Simulation summary

Li2ZnF4 (lithium zinc fluoride) (space group I4/mmm) by DFT-r2SCAN => average electron effective mass 0.66 mₑ
intermetallic ScIrFeGa (space group F-43m) by BEEF-vdW => θ_D from the mean sound velocity 338.1 K
Ga2BiAs (space group P-4m2) by DFT-r2SCAN (remark: without LO-TO splitting) => highest phonon wavenumber at q = 0 (without LO–TO splitting) 230 cm-1
LiAg4H5 (lithium silver hydride) (space group I4/m) by DFT-r2SCAN => mean atomic volume 10.9 Å3/atom
CaRu2GeAs (space group I4mm), +1% biaxial strain in the (100) plane by r2SCAN+SOC => mean atomic volume 18.2 Å3/atom
Al4N3P (space group Cm) by DFT (LDA) => mean atomic volume 12.3 Å3/atom
B19 WIr (space group Pmma), -0.8% biaxial strain in the (001) plane by DFT-r2SCAN => length of lattice vector a 4.421 angstrom, unit-cell parameter b 2.744 angstrom, c-axis lattice parameter 4.853 angstrom, mass density 21.21 g cm⁻³, ⟨d_NN⟩ 2.704 angstrom, shortest W nearest-neighbour distance 2.704 angstrom [expt.: WIr (Pmma): a = 4.452, b = 2.76, c = 4.811 Å (on the paper's own axes)]
ZnGeP2 (space group P-4m2), +3% biaxial strain in the (001) plane, other dimensions held by DFT-PBEsol (remark: without LO-TO splitting) => highest phonon wavenumber at q = 0 (without LO–TO splitting) 344 cm-1 [expt.: unstrained ZnGeP2 (I-42d): highest zone-centre phonon = 399 cm⁻¹ (optical phonon spectroscopy)]
SrMgCuSi2 (space group I-4m2) by DFT-HSE06 => mean atomic volume 19.9 Å3/atom
LaY3O6 (lanthanum yttrium oxide) (space group Cm) by PET-OMat-S (machine-learned potential) => mean atomic volume 14.6 Å3/atom
intermetallic TaRu3 (space group Pm-3m) by r2SCAN+SOC => mean atomic volume 14.5 Å3/atom
HfZrRh2Sb2 (space group R3m) by DFT-r2SCAN => average electron effective mass 1.54 mₑ
Ir2CoNi (space group C2/m) by PBEsol+DMFT => largest screened d-shell local moment in the paramagnetic phase 0.834 μB, largest instantaneous d-electron local moment 1.645 μB, ratio of the quasiparticle effective mass to the band mass 1.759
NbIr3 (space group Pm-3m), +1.5% biaxial strain in the (001) plane by TASK => DOS within ~0.2 eV of E_F 0.342 states/eV per atom, mean magnitude of the group velocity on the Fermi surface 6.764 10⁵ m/s
intermetallic ZrRhPdAu (space group Pmmm) by rev-vdW-DF2 => E_form -0.75 eV per atom
La3AuAl3Si2 (lanthanum gold aluminum silicide) (space group P-62m) by DFT-r2SCAN => E_form -0.67 eV per atom